First-principles data

GGA-PBEsol predicts that B1 rubidium fluoride (uniaxial [110] strain of -1%) has a calculated minimum direct energy gap of 5.758 eV. Experiment gives unstrained RbF (Fm-3m) a band gap of 10.4 eV.

r²SCAN+D3(BJ) gives C12H4Cl4S4 (P21/c) (at 1 GPa) a calculated minimum direct energy gap of 2.358 eV.

HSE12s gives tetragonal Au1 Br2 Cs1 (P4/nmm, no. 129) a calculated minimum direct energy gap of 2.263 eV and a harmonic average of the effective mass of holes over crystal directions of 1.054 m_0.

B1WC gives CdZn2Te3 (P3m1) a calculated minimum direct energy gap of 1.772 eV.

HSE06+D3(BJ) predicts that triclinic C₂₈H₂₄N₂O₄S₄ (P1̄, no. 2) (under 1 GPa pressure) has a calculated minimum direct energy gap of 1.828 eV.

HSE gives 3R beta-CuCNS (R3m, no. 160) a calculated minimum direct energy gap of 3.798 eV and a median energy of optical excitations of 6.771 eV. When CuCNS (rhombohedral beta-CuCNS, R3m) is measured, the smallest direct gap is 3.84 eV (film, UV-vis absorption).

HSEsol gives trigonal Ba1 Bi1 H1 Zn1 (P3m1, no. 156) (lattice fixed to that of SrZnBiH) a calculated minimum direct energy gap of 1.412 eV.

HSE06+D3(BJ) gives trigonal Cu3 N1 O4 (P3̄m1, no. 164) a calculated minimum direct energy gap of 1.937 eV.

HSEsol predicts that monoclinic Li2 Mg1 S3 Se1 Zr1 (Pm, no. 6) has a calculated minimum direct energy gap of 1.353 eV and a harmonic average of the effective mass of holes over crystal directions of 0.650 m_0.

M06-SX gives tetragonal Au1 Br7 Rb2 (I4/mmm, no. 139) a calculated minimum direct energy gap of 2.636 eV and a harmonic average of the effective mass of holes over crystal directions of 0.766 m_0.

BEEF-vdW predicts that tetragonal Ge1 O4 Ti1 (I4̄, no. 82) (biaxial ε∥ = -0.75%, (001) plane) has a calculated minimum direct energy gap of 4.535 eV.

r²SCAN+D3(BJ) gives monoclinic Al5 As2 P2 Sb1 (C2, no. 5) a calculated minimum direct energy gap of 1.914 eV.

v2-sregTM predicts that monoclinic Mg1 Pb4 S4 Se4 Sn2 Zn1 (Pm, no. 6) (under 2 GPa pressure) has a calculated minimum direct energy gap of 0.519 eV.

HSE predicts that GeAs4STe6 (P-3m1) has a calculated minimum direct energy gap of 0.595 eV.

HSE predicts that hexagonal Li2 Nb1 Te4 V1 (P6̄m2, no. 187) has a calculated minimum direct energy gap of 0.535 eV.

LAK predicts that Pb6SSe4Te (P3m1) has a calculated minimum direct energy gap of 0.988 eV.

r²SCAN0 gives orthorhombic thallium lead trichloride (Pnma, no. 62) a calculated minimum direct energy gap of 4.913 eV.

DD-r²SCANH gives Mg2CuAlS4 (I-42m) a calculated minimum direct energy gap of 4.046 eV.

HSE predicts that monoclinic Cl2 Hg1 Pb2 S2 (C2/m, no. 12) has a calculated minimum direct energy gap of 3.271 eV.

HSEsol gives orthorhombic B2 N1 P1 (Pmma, no. 51) a calculated minimum direct energy gap of 1.210 eV.

r²SCAN+rVV10 predicts that rhombohedral Sc2 Se1 Te2 (R3m, no. 160) (biaxial ε∥ = -2.4%, (0001) plane) has a calculated minimum direct energy gap of 1.207 eV.

GW (G0W0@r²SCAN) gives triclinic C₈H₇BrO₂Ru (P1̄, no. 2) (under 2 GPa pressure) a calculated minimum direct energy gap of 4.730 eV.

HSE06+D3(BJ) gives monoclinic C₇H₅BrS₂ (P2₁, no. 4) a calculated minimum direct energy gap of 2.133 eV and a harmonic average of the effective mass of holes over crystal directions of 2.294 m_0.

r²SCAN gives orthorhombic Ga2 Ru1 (Fddd, no. 70) (lattice fixed to that of FeGa₂) a calculated minimum direct energy gap of 1.337 eV.

B3PW91 gives cubic Br6 Cs2 K1 Y1 (Fm3̄m, no. 225) a calculated minimum direct energy gap of 5.907 eV.

rSCAN predicts that CdZn2O3 (P3m1) has a calculated minimum direct energy gap of 0.455 eV.

HISS+SOC predicts that tetragonal Cd2 Pb3 S5 (I4/mmm, no. 139) has a calculated minimum direct energy gap of 0.885 eV.

rev-vdW-DF2 gives hexagonal lutetium iodide (P6₃/m, no. 176) a calculated minimum direct energy gap of 2.204 eV. As measured, LuI3 (R-3) has a band gap of 4.2 eV.

rev-vdW-DF2 gives V2Se5 (Pmmn) (remark: doubtful: the gap is so narrow that the bands may be crossed or inverted) a calculated minimum direct energy gap of 0.299 eV.

RS-DDH gives double perovskite strontium aluminum tantalate a calculated minimum direct energy gap of 5.774 eV.

AM05 gives trigonal Cd5 S3 Se3 Zn1 (P3m1, no. 156) (under biaxial strain of -2.25% in the (101̄0) plane, other dimensions fixed) a calculated minimum direct energy gap of 0.936 eV.

HSE predicts that tetragonal Ca4 O5 Zn1 (I4, no. 79) has a calculated minimum direct energy gap of 4.853 eV.